Simulation summary

According to r²SCANh, baryte (BaSO4) has a computed least direct gap of 8.04 eV. According to HSE06 hybrid DFT, paramelaconite (Cu4O3) (structure from r2SCAN relaxation) has a computed least direct gap of 2.50 eV. Experimentally, Cu4O3 (tetragonal paramelaconite, I41/amd) has a smallest direct gap of 1.65 eV (film, UV-vis transmittance and reflectance). According to r²SCAN0, Ba3Dy2P4S16 in Pbcn (remark: 4f levels left out) has a computed least direct gap of 4.40 eV. At the G0W0@HSE06 level, B1 RbF (structure from r2SCAN relaxation) shows a computed least direct gap of 10.52 eV. When it is measured, the optical gap is 9.5 eV (lowest absorption peak). According to rev-vdW-DF2, β-UO3 has a computed least direct gap of 1.43 eV. Measurements on it find a band gap of 2.17 eV (experimental value quoted from Idriss). According to r²SCAN, corrected for spin-orbit coupling, NaYTe4O10 in P42/nbc has a computed least direct gap of 3.70 eV. At the HSE06 hybrid DFT level, TlGaTe2 in I4/mcm shows a computed least direct gap of 1.01 eV. According to PBE0, BaTe4O9 in C2/c has a computed least direct gap of 5.23 eV. According to MS2, monoclinic GaTe has a computed least direct gap of 1.45 eV. When it is measured, the band gap is 1.8 eV (0 K). At the r²SCAN0 level, half-Heusler ZrNiSn (structure from r2SCAN relaxation) shows a computed least direct gap of 2.05 eV. Experiment gives it a smallest direct gap of 1.0 eV (half-Heusler, single crystal, optical reflectivity with Kramers-Kronig analysis). At the QSGW with the vertex level, cubic Sc2O3 in Ia-3 (on the r2SCAN structure) shows a computed least direct gap of 7.74 eV. Experiment gives it a band gap of 6.0 eV (cubic). At the CAM-B3LYP level, spinel CdSc2S4 (structure from r2SCAN relaxation) shows a computed least direct gap of 4.68 eV. In experiments on CdSc2S4 (Fd-3m), the band gap is 2.3 eV (spinel).